Calculations on a (010) film of KO3Cl (about 8 Å thick, with Se for the outermost O) with GGA-PBEsol yield a theoretical minimum direct band gap of 2.425 eV.
With PBE+D3(BJ), we obtain for the (001) facet of tetragonal lithium indate (slab thickness = 4.8 Å) a theoretical minimum direct band gap of 0.986 eV.
With GGA-PBEsol, we obtain for a 2D sheet of 10H-lead diiodide (3 monolayers) a theoretical minimum direct band gap of 2.275 eV. As measured, PbI2 (R-3m) has a band gap of 2.8 eV (film, 2 layers, scanning tunnelling spectroscopy).
With HSE06@PBE, we obtain for a film with its surfaces parallel to the (0001) planes of trisilicon tetranitride (slab thickness of about 7 Å) a theoretical minimum direct band gap of 3.341 eV.
With SCAN, we obtain for WMoS2Te2 (space group Cm) a theoretical minimum direct band gap of 1.233 eV.
Calculations on the (001) surface of GeSiO4 (space group P21/c) (9.4 Å film) with HSE06@PBE yield a theoretical minimum direct band gap of 4.442 eV.
Calculations on a 2D sheet of MoSSe (space group Imm2) (1L) with MS2 yield a theoretical minimum direct band gap of 1.637 eV.
Calculations on the (110) facet of villiaumite (sodium fluoride) (slab thickness = 11.3 Å) with HSE06@PBE yield a theoretical minimum direct band gap of 6.980 eV. In experiments on bulk NaF (Fm-3m), the band gap is 11.5 eV (approximate value).
Calculations on the (11-20) facet of trigonal LN (slab thickness = 5.1 Å) with HSE06@PBE yield a theoretical minimum direct band gap of 5.496 eV. Experimentally, bulk LiNbO3 (R3c) has a smallest direct gap of 4.0 eV (single crystal, 298 K, direct transition).
With HSE06@PBE, we obtain for a film with its surfaces parallel to the (11-20) planes of InGaSb2 (≈9 Å thick, Sb → P substitution at the outermost Sb sites) a theoretical minimum direct band gap of 1.604 eV.
With r²SCAN, we obtain for the (11-20) facet of BaNa2S2 (space group P-3m1) (slab thickness = 11.4 Å) a theoretical minimum direct band gap of 2.946 eV.
With rVV10, we obtain for a 2D sheet of WMoTe4 (space group Cm) (4 monolayers) a theoretical minimum direct band gap of 0.829 eV.
Calculations on the (110) surface of AlN (space group F-43m) (7.7 Å film) with HSE06@PBE yield a theoretical minimum direct band gap of 3.974 eV. Experiment gives AlN (F-43m) a smallest direct gap of 5.93 eV (film, spectroscopic ellipsometry).
With HSE06@PBE, we obtain for a 2D sheet of WMoS4 (space group Pm) (2 monolayers) a theoretical minimum direct band gap of 2.192 eV. Experimentally, bulk Mo0.5W0.5S2 (alloy, P63/mmc) has a smallest direct gap of 1.86 eV (300 K, A exciton transition energy, exciton binding not added).
Calculations on the (100) surface of In3P2As (space group I-4m2) (4.3 Å film) with HSE06@PBE yield a theoretical minimum direct band gap of 2.303 eV.
With HSE06@PBE, we obtain for the (110) facet of sphalerite-type cadmium(II) selenide (slab thickness = 4.4 Å) a theoretical minimum direct band gap of 2.676 eV. In experiments on bulk CdSe (zincblende, F-43m), the band gap is 1.7 eV (300 K).
With GGA-PBE, we obtain for LiBGeO4 (space group I-4) a theoretical minimum direct band gap of 5.111 eV.
With HSE06@PBE, we obtain for the (100) facet of beta-GaAlO3 (slab thickness = 17.7 Å) a theoretical minimum direct band gap of 5.158 eV. In the lab, GaAlO3 (alloy, R-3c) shows a band gap of 6.45 eV (film, XPS energy-loss onset).
Calculations on the (010) facet of GaAlAs2 (space group Cm) (slab thickness = 4.0 Å) with HSE06@PBE yield a theoretical minimum direct band gap of 2.553 eV.
With LDA, we obtain for a 2D sheet of Mo2S3Se (space group Cm) (2 monolayers) a theoretical minimum direct band gap of 1.327 eV.
Calculations on a 2D sheet of In3AlGa2S3Se3 (space group Cm) (1L) with PBEsol+D3 yield a theoretical minimum direct band gap of 1.358 eV.
Calculations on the (110) surface of zinc-blende SnC (space group F-43m) (5.3 Å film, hydrogen-capped) with PBE0@PBE yield a theoretical minimum direct band gap of 4.010 eV.
With HSEsol, we obtain for the (110) facet of aluminium arsenide (slab thickness = 6.0 Å) a theoretical minimum direct band gap of 1.183 eV. As measured, bulk AlAs (F-43m) has a smallest direct gap of 2.9 eV (300 K).
With LAK, we obtain for the (100) facet of silver(I) selenide (space group Cmcm) (slab thickness = 6.8 Å) a theoretical minimum direct band gap of 1.577 eV. Experiment gives bulk Ag2Se (P212121) a band gap of 0.2 eV (polycrystal).
Calculations on the (10-10) facet of Mg3Zn2CdTe6 (space group P31m) (slab thickness = 13.4 Å) with GGA-PBEsol yield a theoretical minimum direct band gap of 1.931 eV.
With PBE0@PBE, we obtain for the (100) surface of SrCaH4 (space group Pmn21) (7.5 Å film) a theoretical minimum direct band gap of 4.851 eV.
Calculations on a film with its surfaces parallel to the (11-20) planes of MgZnO2 (t_film ≈ 8 Å, surface ∥ parent {110}_cubic, outermost Zn → Hg) with HSE06@PBE yield a theoretical minimum direct band gap of 3.471 eV.
With HSE, we obtain for the (110) facet of InAlN2 (space group I-42d) (slab thickness = 5.0 Å) a theoretical minimum direct band gap of 1.880 eV. As measured, Al0.5In0.5N (alloy, wurtzite, P63mc) has an optical gap of 2.56 eV (film, sputtered on sapphire, degenerate n-type 10^20-10^21 cm-3, Burstein-Moss shifted).
Calculations on GaAlInN3 (space group P3m1) with GGA-PBEsol yield a theoretical minimum direct band gap of 2.005 eV.
With r²SCAN, we obtain for the (11-20) facet of SnGeSi (space group P3m1) (slab thickness 6.2 Å, H-passivated) a theoretical minimum direct band gap of 1.665 eV.
With HSE06@PBE, we obtain for the (100) facet of YGaAlN3 (space group P2_1) (slab thickness = 5.1 Å) a theoretical minimum direct band gap of 2.538 eV.
With GGA-PBEsol, we obtain for Ge4Si (space group C2/m) a theoretical minimum direct band gap of 0.574 eV. Experiment gives Si0.2Ge0.8 (hexagonal (lonsdaleite, 2H) random alloy, P63/mmc) a band gap of 0.57 eV (nanostructure, 4 K, photoluminescence).